Calculated properties

| Formula | Space group | System | measured | Method | Remark | Result |
|---|---|---|---|---|---|---|
| Cs₄Na₃Ac₇O₁₄ | P3m1 | - | - | r2SCAN | without LO-TO splitting | highest phonon wavenumber at q = 0 (without LO–TO splitting) 485 cm^-1 |
| Cs₂NaBAs₂ | Immm | - | - | DD-RSH-CAM with spin-orbit coupling | - | theoretical bandgap difference (lowest direct − fundamental, DD-RSH-CAM) 0.34 eV |
| LuIrIn | P6̄2m | - | - | r2SCAN+rVV10, from the Fermi surface | - | mean plasma energy ħω_p 3.29 eV |
| TlPb6S7 | R-3 | - | - | r2SCAN | - | volume per atom 27 Å3/atom |
| PbLa₂S₄ | I4̄2d | - | - | a calculation of effective masses (r2SCAN on HSE06's structure, without spin-orbit coupling) | - | average hole effective mass 1.47 m_e; electron effective mass for density of states calculations 1.07 m_e; lightest principal electron mass 0.42 m_e; effective electron mass mn* in the direction of largest mass 0.99 m_e; energy of the next band above the CBM at the same k-point, relative to the CBM 0.59 eV; m*_DOS,h 4.55 m_e |
| alpha-MgCl2 | R-3m | - | volume = 21.88 Å³/atom (diffraction) | optB86b-vdW | - | volume per atom 22 Å3/atom |
| ZnHfN2 | P3m1 | - | - | TASK | - | theoretical smallest vertical gap minus fundamental gap at the TASK level 0.43 eV |
| Pd₅Tl₂Se₂ | P4/mmm | - | - | r2SCAN | - | intrinsic resistivity at 300 K 70 μΩ cm |
| Cu2Se | P43212 | - | Cu2Se (cubic C1, Fm-3m): density = 6.84 g/cm³; Cu2Se (phase not stated): cohesive energy = 3.34 eV per atom (heats of formation) | r2SCAN+rVV10 | - | theoretical density 7.43 g/cm3; ΔE vs. competing phases 104 meV atom⁻¹; E_coh 3.70 eV/atom |
| Cu₃TaTe₂S₂ | Cmm2 | gap: HSE06 | - | the Bethe-Salpeter equation (on r2SCAN's bands) | - | BSE binding energy of the lowest singlet exciton 0.195 eV; first bright exciton energy above S1 129 meV |
| K₂LiPb₆ | P3̄m1 | - | - | r2SCAN | - | volume per atom 33 Å3/atom |
| RbLiSn₂P₂ | P3̄m1 | - | - | optB88-vdW | - | volume per atom 27 Å3/atom |
| LiNbMoO6 | R3 | - | - | r2SCAN | - | electronic dielectric permittivity εel (r2SCAN meta-GGA) 5.22 |
| Zr₂Pb₂C | P3̄m1 | - | - | r2SCAN+rVV10 | the magnetic order is undecided | maximum local magnetic moment 0.04 Bohr magnetons; magnetization 0.04 T; spin polarization ratio at the Fermi energy (absolute value) 38 %; FM stabilisation energy against the most favourable competing order 2 meV per magnetic atom |
| K₃Cu₃P₂ | R3̄m | - | - | HSE06 | - | theoretical minimum direct band gap 2.08 eV |
| ScTiCN | R3m | - | - | anisotropic Eliashberg theory in PBEsol | - | anisotropic Eliashberg Tc 0.0 K |
| RbSeO₂F | Ama2 | - | - | r2SCAN | - | volume per atom 20 Å3/atom |
| Ho₃ScAs₄ | Pm3̄m | - | - | r2SCAN | - | ΔEf -1.7 eV/atom |
| YC₄ | Cmcm | - | - | linear response in r2SCAN | - | λe-ph 0.27 |
| Na₂AlBS₄ | I4̄2m | - | - | r2SCAN | - | net spin moment 0.0 μ_B/atom |
| Na₃NbO₄ | R3m | - | - | r2SCAN | - | theoretical bandgap energy 4.9 eV |
| Ge₅Te₄I₂ | P3̄m1 | - | - | vdW-DF-cx | - | net spin moment 0.0 μ_B/atom |
| ThSb₂ | P4/nmm | - | volume = 28.97 Å³/atom (diffraction) | r2SCAN+rVV10 | - | volume per atom 29 Å3/atom |
| LiBaAuBiP | P4/nmm | - | - | phonons alone in r2SCAN, at 300 K | - | electronic mean free path ℓ at T = 300 K calculated with r²SCAN 7.9 nm |